Calculated properties

crystal & space group & case & expt. & functional & remark & result \\
\hline
rhombohedral GaP & R$\bar{3}$m & +2% biaxial strain in the (11-20) plane, other dimensions held & - & PBEsol & - & average distance from each atom to its closest neighbor 2.312 Å; minimum distance from P to its nearest neighbors 2.230 Å; longest center-to-vertex distance in the P coordination polyhedron 2.410 Å \\
monoclinic WReSeTe$_{3}$ & Pm & - & - & optB88-vdW & - & density of states N(E) averaged over approximately E$_{F}$ ± 0.4 eV 0.447 states/eV per atom \\
cubic Si$_{4}$Ge$_{3}$C & P$\bar{4}$3m & -1.5% biaxial strain in the (001) plane & - & r2SCAN & - & cell volume per atom 18 A^3/atom \\
AgPdMn2As2 & P-4m2 & - & - & SevenNet-l3i5 (machine-learned potential) & not the ground state & cell volume per atom 17 A^3/atom \\
Sn2SSe & Pmn21 & - & - & rev-vdW-DF2 & - & cell volume per atom 26 A^3/atom \\
trigonal BAl$_{5}$N$_{5}$P & P3m1 & +1.6% uniaxial strain along [0001] & - & LDA & - & cell volume per atom 11 A^3/atom \\
In & Im-3m & - & In (I4/mmm): volume 25.49 Å³/atom (diffraction) & PBEsol & - & cell volume per atom 26 A^3/atom \\
trigonal Hg$_{3}$SeTe$_{2}$ & P3m1 & - & - & PET-OMAD-S (machine-learned potential) & - & cell volume per atom 33 A^3/atom \\
AgInCl4 & C2/m & -1.5% biaxial strain in the (100) plane & - & PBE+D3(BJ) & without LO-TO splitting & highest optical phonon frequency at Γ 284 cm⁻¹ \\
V2TaNbO8 & Pm & spins ferromagnetic & - & PBE & - & density of states N(E) averaged over approximately E$_{F}$ ± 0.4 eV 0.429 states/eV per atom; spin polarisation in the vicinity of the Fermi level 64.26 %; highest spin magnetic moment among all atomic sites 1.203 μB \\
orthorhombic Li$_{4}$AlTaO$_{6}$ & Amm2 & +3% biaxial strain in the (100) plane, other dimensions held & - & PBEsol & - & average distance from each atom to its closest neighbor 1.891 Å; minimum distance from Li to its nearest neighbors 1.991 Å; longest center-to-vertex distance in the Li coordination polyhedron 2.210 Å \\
CuSn2SbCl8 & P4mm & - & - & PBE & doubtful: it includes the strain energy of another functional's geometry & formation energy per atom -0.7 eV/atom \\
monoclinic ordered W$_{0.5}$Mo$_{0.5}$S$_{2}$ & Pm & +0.75% biaxial strain in the (001) plane & - & PBE+D3(BJ) & - & hole effective mass (harmonic mean over directions) 0.638 m_0; strain energy 1.612 meV per atom; direction-averaged in-plane stress σ$_{ip}$ (positive for tension) 2.133 GPa \\
orthorhombic ordered Hf$_{0.5}$Ti$_{0.5}$Mo$_{0.5}$W$_{0.5}$O$_{4}$ & Pmmm & +2% biaxial strain in the (100) plane & - & revPBE & doubtful: the average over energy may be far from the value at the Fermi level itself, and can even change the other way & density of states N(E) averaged over approximately E$_{F}$ ± 0.4 eV 0.468 states/eV per atom \\
ZnGa2S4 & R-3m & - & - & rev-vdW-DF2 & - & formation energy per atom -0.8 eV/atom \\
LiNiOS & R3m & - & - & RPBE & - & cell volume per atom 12 A^3/atom \\
hexagonal La$_{2}$O$_{3}$ & - & -1% biaxial strain in the (0001) plane & - & PBE+D3(BJ) & doubtful & m$_{e}$* 1.46 m_0 \\
tetragonal ScTaO$_{4}$ & P$\bar{4}$m2 & at 1.5 GPa & - & MACE-MPA-0 (machine-learned potential) & - & cell volume per atom 11 A^3/atom \\
SbTaBi2Br2 & P-6m2 & - & - & PBE+D3(BJ) & - & density 9.503 g/cm^3; average distance from each atom to its closest neighbor 3.017 Å; a-axis lattice constant 3.410 Å; unit cell dimension c 15.28 Å; Br-site bond length averaged over the 3 nearest neighbours 3.001 Å \\
monoclinic ordered Mg$_{0.2}$Zn$_{0.8}$O & Cm & -1.2% biaxial strain in the (100) plane & - & LDA & doubtful: the differences between the cells may be largely numerical noise or rounding & m$_{e}$* 0.19 m_0 \\
monoclinic Ag$_{5}$Ti$_{2}$F$_{13}$ & C2/m & +1% biaxial strain in the (001) plane & - & PET-MAD-S 1.6 (machine-learned potential) & - & cell volume per atom 14 A^3/atom \\
cubic Ti$_{2}$MgS$_{4}$ & Fd$\bar{3}$m & at 9 GPa & - & GFN1-xTB (tight binding) & - & density of states N(E) averaged over approximately E$_{F}$ ± 0.4 eV 1.391 states/eV per atom \\
monoclinic Pb$_{2}$HfSnO$_{6}$ & C2/m & - & - & PBE & doubtful: it includes the strain energy of another functional's geometry & formation energy per atom -2.0 eV/atom \\
tetragonal Ga$_{2}$Al$_{2}$B$_{3}$As$_{7}$ & I$\bar{4}$m2 & -2.4% uniaxial strain along [100] & - & PBEsol & - & hole effective mass (harmonic mean over directions) 0.198 m_0; strain energy 5.523 meV per atom; stress along the uniaxial loading direction (positive for tension) -4.028 GPa \\
NaBiCl$_{4}$ & - & two-dimensional (2D) nanosheet, +2% biaxial strain in its plane & - & PBEsol+D3 & - & calculated electronic band gap 2.7 eV \\
Zn3STe2 & P3m1 & - & - & PET-OMAD-S+D3(BJ) (machine-learned potential) & - & formation energy per atom -0.4 eV/atom \\
tetragonal Th$_{2}$Tl & I4/mcm & - & - & PBEsol & without LO-TO splitting & highest optical phonon frequency at Γ 136 cm⁻¹ \\
cubic WCu & Pm$\bar{3}$m & - & - & MACE-MPA-0 (machine-learned potential) & - & formation energy per atom 0.6 eV/atom \\
A-type Y$_{2}$O$_{3}$ & P$\bar{3}$m1 & at 2.5 GPa & - & PBE & - & relative change in volume ΔV/V$_{0}$ -1.766 % \\
Sn5S9Se & - & sheet & - & HSE06@PBE & - & calculated electronic band gap 1.9 eV \\
GaGeTe & - & two-dimensional (2D) nanosheet & - & HSE06+D3(BJ) & - & calculated smallest direct gap 1.447 eV \\
tetragonal Pb$_{3}$ZrTi$_{2}$O$_{9}$ & P4mm & +1.6% uniaxial strain along [001] & - & PBE & - & cell volume per atom 15 A^3/atom \\